Benchmark for yttrium aluminum garnet (Y3Al5O12)

Debye temperature. Calculations give 745 K with HSE06, 745 K with PBE0, 721 K with revTPSS, 745 K with r²SCAN, 721 K with PBE+D3, 721 K with PBEsol, 722 K with optB86b-vdW, 738 K with LDA, 748 K with r2SCAN+rVV10, 724 K with vdW-DF3-opt2, 714 K with vdW-DF2, 741 K with B3LYP, 748 K with SCAN and 711 K with PBE. In the lab it is 747 K (garnet, from elastic constants), 754 K (cubic, single crystal) and 741 K (garnet, single crystal, from elastic constants, from measured elastic constants, Brillouin scattering).

Thermal expansion at 300 K. Calculations give 6.5 10⁻⁶/K with r²SCAN. Measurements give 8 10⁻⁶/K (approximate), 6.9 10⁻⁶/K (310 K) and 7.7 10⁻⁶/K (cubic, single crystal).

Poisson's ratio. Calculations give 0.248 with r2SCANh, 0.242 with RPBE, 0.239 with vdW-DF2, 0.247 with PBE0, 0.249 with revPBE+D3, 0.247 with HSE06, 0.251 with rev-vdW-DF2, 0.25 with PBE+D3, 0.251 with r2SCAN+rVV10, 0.247 with PBE, 0.254 with PBEsol, 0.248 with r²SCAN, 0.258 with LDA and 0.25 with HSE06+D3. In the lab it is 0.25 (single crystal, 295 K, from measured single-crystal elastic constants), 0.246 (ceramic), 0.24 and 0.252.